Experiment gives Cu12Sb4S13 (I-43m) a = 10.327 Å (tetrahedrite, 298 K, X-ray diffraction).
Q: What does r2SCAN meta-GGA give for Cu12Sb4S13 [I-43m]?
A: The length of lattice vector a is 10.313 Å.

Measurements on LaCuOTe (P4/nmm) find a = 4.178 Å (single crystal, 153 K, single-crystal X-ray diffraction).
Q: What does revPBE+D3 give for LaCuOTe [P4/nmm]?
A: The length of lattice vector a is 4.135 Å and the c is 9.095 Å.

Experiment gives LiCrGe2O6 (P21/c) a = 9.792, b = 8.715, c = 5.335 Å (monoclinic pyroxene, low-temperature, 2 K, neutron powder diffraction, on the paper's own axes).
Task: estimate the DFT-LDA result for LiCrGe2O6 [P21/c].
Answer: length of lattice vector a 9.470 Å, lattice parameter b 8.561 Å, c 5.233 Å and angle β between lattice vectors a and c 103.02 °

In the lab, Mn2SiO4 (Pnma) shows a = 10.599, b = 6.253, c = 4.901 Å (neutron powder diffraction, on the paper's own axes).
Q: What does optB86b-vdW give for Mn$_{2}$SiO$_{4}$ olivine?
A: The length of lattice vector a is 10.502 Å, the lattice parameter b is 6.252 Å and the c is 4.908 Å.

Experimentally, B6P (R-3m) has a = 5.99, c = 11.84 Å (rhombohedral).
Task: estimate the vdW-DF3-opt2 result for B6P [R-3m].
Answer: length of lattice vector a 5.981 Å and c 11.806 Å

Experimentally, BaTiO3 (P4mm) has a = 3.99, c = 4.03 Å (tetragonal perovskite).
Task: estimate the vdW-DF2 result for tetragonal BaTiO$_{3}$.
Answer: length of lattice vector a 4.036 Å and c 4.356 Å

Measurements on Na2ZnSn2S6 (Fdd2) find a = 12.951, b = 23.58, c = 7.285 Å (293 K, diffraction, on the paper's own axes).
Q: What does HSE06+D3 give for Na$_{2}$ZnSn$_{2}$S$_{6}$ [Fdd2]?
A: The length of lattice vector a is 12.840 Å, the lattice parameter b is 23.194 Å and the c is 7.144 Å.

Task: estimate the optB86b-vdW result for Ce$_{3}$Ga$_{3}$Ge$_{2}$O$_{10}$S$_{3}$ [P$\bar{6}$2c].
Answer: length of lattice vector a 10.119 Å and c 7.378 Å

Task: estimate the vdW-DF3-opt2 result for cubic RbBH$_{4}$ [F$\bar{4}$3m].
Answer: length of lattice vector a 6.847 Å

Experiment gives ScAu2 (I4/mmm) a = 3.508, c = 8.725 Å (MoSi2 type).
Q: What does r2SCAN meta-GGA give for ScAu$_{2}$ [I4/mmm]?
A: The length of lattice vector a is 3.542 Å and the c is 8.757 Å.

In experiments on CaAl4O7 (C2/c), a = 12.894, b = 8.89, c = 5.449 Å (powder, X-ray diffraction, on the paper's own axes).
Task: estimate the PBE+D3 result for CaAl$_{4}$O$_{7}$ [C2/c].
Answer: length of lattice vector a 12.855 Å, lattice parameter b 8.906 Å, c 5.460 Å and angle β between lattice vectors a and c 106.05 °

Experiment gives SrZrO3 (Pnma) a = 5.804, b = 8.213, c = 5.808 Å (powder X-ray diffraction, on the paper's own axes).
Q: What does PBE0 give for orthorhombic SrZrO$_{3}$ [Pnma]?
A: The length of lattice vector a is 5.827 Å, the lattice parameter b is 8.193 Å and the c is 5.779 Å.

In the lab, Zr2Ag (I4/mmm) shows a = 3.246, c = 12.004 Å (MoSi2 type).
Task: estimate the HSEsol result for Zr$_{2}$Ag [I4/mmm].
Answer: length of lattice vector a 3.237 Å and c 11.907 Å

Experiment gives Fe2B2O5 (P-1) a = 3.231, b = 6.157, c = 9.355 Å (single crystal, single-crystal diffraction, on the paper's own axes).
Task: estimate the PBE+U result for Fe$_{2}$B$_{2}$O$_{5}$ [P$\bar{1}$].
Answer: length of lattice vector a 3.333 Å, lattice parameter b 6.182 Å, c 9.511 Å, lattice angle α 104.19 °, angle β between lattice vectors a and c 91.51 ° and angle between the a and b axes 91.61 °

In experiments on TiNi3 (P63/mmc), a = 5.106, c = 8.307 Å (eta, hexagonal).
Task: estimate the optB86b-vdW result for η-TiNi$_{3}$ [P6$_{3}$/mmc].
Answer: length of lattice vector a 5.066 Å and c 8.266 Å

When Pb2MnO4 (P-421c) is measured, a = 12.773, c = 5.142 Å (diffraction).
Q: What does HSE06+D3 give for Pb$_{2}$MnO$_{4}$ [P$\bar{4}$2$_{1}$c]?
A: The length of lattice vector a is 12.686 Å and the c is 5.072 Å.

When Ni2ZrAl (Fm-3m) is measured, a = 6.12 Å.
Task: estimate the r2SCAN meta-GGA result for Heusler Ni$_{2}$ZrAl.
Answer: length of lattice vector a 6.081 Å

Experiment gives HoCoO3 (Pnma) a = 5.416, b = 7.375, c = 5.144 Å (diffraction, on the paper's own axes).
Q: What does BEEF-vdW give for HoCoO3 [Pnma]?
A: The length of lattice vector a is 5.519 Å, the lattice parameter b is 7.413 Å and the c is 5.163 Å.

In experiments on Cs2CdGe3S8 (P212121), a = 7.419, b = 12.51, c = 17.084 Å (293 K, diffraction, on the paper's own axes).
Task: estimate the rev-vdW-DF2 result for Cs$_{2}$CdGe$_{3}$S$_{8}$ [P2$_{1}$2$_{1}$2$_{1}$].
Answer: length of lattice vector a 7.440 Å, lattice parameter b 12.314 Å and c 17.191 Å

Experimentally, Ni4B3 (Pnma) has a = 11.954, b = 2.982, c = 6.568 Å (diffraction, on the paper's own axes).
Task: estimate the rev-vdW-DF2 result for Ni4B3 [Pnma].
Answer: length of lattice vector a 11.917 Å, lattice parameter b 2.993 Å and c 6.553 Å

Experiment gives As2Te3 (C2/m) a = 14.4 Å (300 K, on the paper's own axes).
Q: What does DFT (PBE) give for monoclinic As$_{2}$Te$_{3}$?
A: The length of lattice vector a is 15.006 Å, the lattice parameter b is 4.070 Å, the c is 10.154 Å and the angle β between lattice vectors a and c is 95.67 °.

In experiments on K2SO4 (Pnma), a = 7.489, b = 5.763, c = 10.073 Å (powder XRD, on the paper's own axes).
Q: What does rVV10 give for K$_{2}$SO$_{4}$ [Pnma]?
A: The length of lattice vector a is 7.447 Å, the lattice parameter b is 5.738 Å and the c is 10.038 Å.

Q: What does r2SCAN+D3 give for W$_{5}$B$_{21}$ [P6$_{3}$/m]?
A: The length of lattice vector a is 8.941 Å and the c is 6.323 Å.

As measured, CsTa3O6(SeO3)2 (P-3m1) has a = 5.515, c = 10.571 Å (293 K, diffraction).
Task: estimate the HSEsol result for CsTa3O6(SeO3)2 [P-3m1].
Answer: length of lattice vector a 5.509 Å and c 10.625 Å

In experiments on WCl4 (C2/m), a = 11.782, b = 6.475, c = 8.062 Å (single crystal, single-crystal X-ray diffraction, on the paper's own axes).
Task: estimate the DFT (PBE) result for WCl$_{4}$ [C2/m].
Answer: length of lattice vector a 13.481 Å, lattice parameter b 6.505 Å, c 8.810 Å and angle β between lattice vectors a and c 130.36 °

Measurements on LiNb3O8 (P21/c) find a = 7.459, b = 5.034, c = 15.27 Å (crystal structure determination, on the paper's own axes).
Q: What does DFT-LDA give for LiNb$_{3}$O$_{8}$ [P2$_{1}$/c]?
A: The length of lattice vector a is 7.380 Å, the lattice parameter b is 4.968 Å, the c is 15.104 Å and the angle β between lattice vectors a and c is 107.55 °.

As measured, EuPd2Si2 (I4/mmm) has a = 4.242, c = 9.88 Å (295 K, synchrotron powder X-ray diffraction).
Task: estimate the r2SCAN+D3 result for EuPd$_{2}$Si$_{2}$ [I4/mmm].
Answer: length of lattice vector a 4.197 Å and c 9.907 Å

When La2S3 (Pnma) is measured, a = 7.66, b = 4.22, c = 15.95 Å (diffraction, on the paper's own axes).
Q: What does r2SCAN+rVV10 give for α-La$_{2}$S$_{3}$?
A: The length of lattice vector a is 7.587 Å, the lattice parameter b is 4.150 Å and the c is 15.844 Å.

Experiment gives LuC2 (I4/mmm) a = 3.563, c = 5.964 Å (diffraction).
Task: estimate the r2SCAN+D3 result for CaC2-type LuC$_{2}$.
Answer: length of lattice vector a 3.540 Å and c 6.007 Å

In the lab, Zr5Si3 (P63/mcm) shows a = 7.885 Å (hexagonal).
Task: estimate the revPBE result for Mn5Si3-type Zr$_{5}$Si$_{3}$ [P6$_{3}$/mcm].
Answer: length of lattice vector a 8.032 Å and c 5.605 Å

When GdB6 (Pm-3m) is measured, a = 4.108 Å (cubic, CsCl type).
Task: estimate the B3LYP result for GdB$_{6}$ [Pm$\bar{3}$m].
Answer: length of lattice vector a 4.111 Å

Experimentally, CaZn2 (Imma) has a = 4.591, b = 7.337, c = 7.667 Å (on the paper's own axes).
Task: estimate the DFT (PBE) result for CaZn2 [Imma].
Answer: length of lattice vector a 4.587 Å, lattice parameter b 7.368 Å and c 7.568 Å